First-principles data

compound & symmetry & system & method & remark & result & experimental value \\
\hline
CuLaS$_{2}$ & #166 & - & HSE & - & calculated minimum vertical band gap 3.679 eV & - \\
MgTi$_{5}$ & #187 & - & PET-OMAD-S (machine-learned potential) & without LO-TO splitting & highest Γ-point phonon frequency 283 1/cm & - \\
Co$_{3}$Ge & #139 & - & r2SCAN+SOC & - & magnetization M 1.02 Bohr magnetons per atom & - \\
C$_{2}$ScTa & #166 & constrained to the YTaC$_{2}$ lattice & LDA (VWN) & - & N(E) within ~0.2 eV of E$_{F}$ 0.163 states/eV per atom; avg. Fermi velocity v$_{F}$ 5.930 10⁵ m/s & - \\
Ga7N3SbAs3 & R3 & - & HSE & - & calculated band gap E$_{g}$ 1.00 eV & - \\
Mg4LaY & F-43m & - & PET-OMAD-S (machine-learned potential) & - & heat of formation -0.08 eV per atom & - \\
β-Li3N & P63/mmc & - & HSE & - & volume 8.3 Å^3/atom & Li3N (P6/mmm): volume = 11.36 Å³/atom (diffraction) \\
CdCl$_{2}$O$_{2}$Pb$_{2}$ & #12 & - & r2SCAN+rVV10 & - & volumetric mass density 6.986 g/cm³; average nearest-neighbor distance 2.359 Å; lattice constant a 12.29 Å; b-axis length 3.807 Å; lattice parameter c 7.677 Å; ∠(a, c) of the conventional cell 123.5 ° & a = 12.392, b = 3.804, c = 7.658 Å (on the paper's own axes) \\
CO$_{8}$Si$_{3}$ & #5 & - & MS-PBEl & - & calculated minimum vertical band gap 6.768 eV & - \\
Zn2SO & P-4m2 & - & r²SCAN & - & basal-plane (⊥ c) lattice thermal conductivity at T = 300 K 19.45 W/m·K; c-axis κ$_{lat}$ at 300 K 15.16 W/m·K; average κ$_{L}$ at 300 K (isotopically pure) 18.73 W/m·K & - \\
Co$_{2}$P$_{2}$Zr & #164 & - & vdW-DF3-opt2 & - & volume 13.9 Å^3/atom & - \\
strontium chromate (SrCrO$_{4}$) & #141 & - & PET-MAD-S 1.6 (machine-learned potential) & without LO-TO splitting & highest Γ-point phonon frequency 903 1/cm & SrCrO4 (P21/c): highest zone-centre phonon = 970 cm⁻¹ (single crystal, Raman spectroscopy) \\